## Ti3Nb2Ru5 (P2/m), +1.6% uniaxial strain along [100], other dimensions held
r²SCAN results
mean distance to the nearest neighbour: 2.677 Å
shortest distance from Ti to its first shell of neighbours: 2.652 Å
longest distance from Ti to its first shell of neighbours: 2.719 Å

## Ru₂PtNi (P4/mmm)
GGA-PBEsol results
elastic Debye temperature: 439.6 K

## CuBiH4 (Cmmm), at 4 GPa
rev-vdW-DF2 results
volume: 11 Å³ per atom

## ordered LuSc₀.₅In₀.₅N₂ (I4̄m2)
GGA-PBEsol results
lowest optical phonon at the zone centre (negative if imaginary): 126.4 cm⁻¹

## HfS₂ (I4₁/amd)
GGA-PBE results
calculated smallest direct gap: 1.166 eV

## CdMnS₂ (Cm), -1.2% uniaxial strain along [100]
GGA-PBE results
mean electron effective mass: 0.24 electron masses

## WSi (Cmmm)
GGA-PBEsol results
density of states within about 0.2 eV of the Fermi level: 0.578 states/eV per atom
mean Fermi velocity: 8.122 10⁵ m/s
shear modulus (Hill average): 85.17 GPa
Young's modulus (Hill average): 228.0 GPa

## SnGe₂Te₃ (P4/mmm), at 2 GPa
revPBE results
calculated band gap: 0.0 eV

## Ge2SeTe (P4/mmm), at 2 GPa
GGA-PBEsol results
lowest optical phonon at the zone centre (negative if imaginary): -90.04 cm⁻¹

## IrAgCdSn (P2₁), +1.6% biaxial strain in the (100) plane
GGA-PBE results
volume: 20 Å³ per atom

## CuHgCl₄ (P4̄m2)
r²SCAN results
remark: doubtful
density of states within about 0.2 eV of the Fermi level: 0.138 states/eV per atom
spin polarisation near the Fermi level: -98.46 %

## Hf3N2 (R3m), +1.6% biaxial strain in the (10-10) plane, other dimensions held
GGA-PBE results
mean distance to the nearest neighbour: 2.259 Å
shortest distance from N to its first shell of neighbours: 2.236 Å
longest distance from N to its first shell of neighbours: 2.351 Å

## ZrOS (F4̄3m)
GGA-PBE results
volume: 16 Å³ per atom
measured: ZrOS (P213): volume 15.40 Å³/atom (diffraction)

## Pb₂FeTaO₆ (P4/mmm)
HSE results
remark: not the ground state
largest spin moment on one atom: 4.258 μB
measured: Pb2FeTaO6 (alloy, R3m): ordered moment 3.08 μB (for Fe, 10 K, neutron powder diffraction)

## HfSnS₄, 2D sheet
LDA results
electron affinity: 6.5 eV

## Hf2TaS2Se4, sheet, +0.75% biaxial strain in its plane
PET-MAD-S 1.6 (machine-learned potential) results
energy relative to the unstrained cell: 1.191 meV/atom
mean in-plane stress, positive in tension: 0.651 N/m